Al5 As3 In2 Sb4 (space group R3m, no. 160), at 1 GPa
functional: PET-OMAD-S+D3(BJ) (machine-learned potential)
remark: without LO-TO splitting
ω_max(Γ): 370 cm-1

C40 chromium disilicide
functional: r²SCAN
remark: without LO-TO splitting
ω_max(Γ): 491 cm-1
expt.: highest zone-centre phonon 456 cm⁻¹ (the highest Raman-active mode, at 295 K, by Raman spectroscopy, on a single crystal)

Ni₃Cu intermetallic (space group P4/mmm, no. 123)
functional: EAM (force field)
remark: without LO-TO splitting
ω_max(Γ): 312 cm-1

MgLaPt2Zn2 (space group P-3m1)
functional: HSE06
remark: without LO-TO splitting
ω_max(Γ): 246 cm-1